crystal & space group & case & functional & remark & result & expt. \\
\hline
Ga2AlPAs2 & I-4m2 & (100) biaxial strain, ε = -1.2% & HSE06@PBE & - & calculated min. direct gap 2.054 eV & - \\
Ta2W3 & Fmmm & +1% strain applied along the [100] axis & PBEsol & - & volume 16 Å³/atom & - \\
BaSiO2S & P4/mmm & - & PBE+D3 & - & formation energy from the elements -1.7 eV per atom & - \\
TiSi3C4 & P3m1 & - & LDA & - & calculated bandgap 1.0 eV & - \\
WNiSi & Amm2 & under 6 GPa & PBEsol & - & DOS within ~0.4 eV of E_F 0.580 states/eV per atom & - \\
Li3Ga & Fm-3m & with the lattice vectors of Li3Ag & PBE+SOC & - & DOS within ~0.2 eV of E_F 0.379 states/eV per atom; mean Fermi velocity ⟨v_F⟩ 8.324 10⁵ m/s & - \\
Mn3Ir & P63/mmc & -0.75% strain applied along the [1-100] axis & PBE & - & DOS within ~0.2 eV of E_F 1.109 states/eV per atom; strain energy 0.775 meV per atom; uniaxial normal stress (compression negative) -2.909 GPa & - \\
LaSi2 & I4/mmm & - & PBEsol & - & minimum optical phonon frequency ω_min at the Γ point (imaginary modes negative) 183.9 cm⁻¹ & - \\
KYAg8 & C2/m & - & r2SCAN+SOC & - & calculated bandgap 0.0 eV & - \\
GeSn2N4 & P21/m & - & HSE06@PBE & - & calculated min. direct gap 1.563 eV & - \\
ordered Hg0.25Zn0.75S & P-4m2 & (001) biaxial strain, ε = -1.2% & r2SCAN & - & strain energy 1.505 meV per atom; half-trace of the in-plane stress tensor (compression negative) -0.968 GPa & - \\
MgIn & P4/mmm & (110) biaxial strain, ε = +1% & revTPSS & - & DOS within ~0.2 eV of E_F 0.396 states/eV per atom; mean Fermi velocity ⟨v_F⟩ 12.87 10⁵ m/s; strain energy 1.047 meV per atom; half-trace of the in-plane stress tensor (compression negative) 0.963 GPa & - \\
Co2PdPtCu4 & P4mm & (001) biaxial strain, ε = +1.5% & PBE & - & DOS within ~0.2 eV of E_F 0.763 states/eV per atom; spin polarisation in the vicinity of the Fermi level -52.97 %; maximum spin magnetic moment on a single atom 1.799 Bohr magnetons; strain energy 2.445 meV per atom; half-trace of the in-plane stress tensor (compression negative) 1.975 GPa & - \\
TlGaS2 & P-6m2 & - & PET-OMat-S+D3(BJ) (machine-learned potential) & - & volume 24 Å³/atom & - \\
gamma-copper monochloride & - & +2% strain applied along the [001] axis & PBEsol & without LO-TO splitting & top zone-centre optical mode 174 cm⁻¹ & unstrained CuCl (F-43m): highest zone-centre phonon 166 cm⁻¹ (4.2 K, inelastic neutron scattering) \\
KNbSe3 & R3m & under 4.5 GPa & PET-MAD-S 1.6 (machine-learned potential) & - & volume 25 Å³/atom & - \\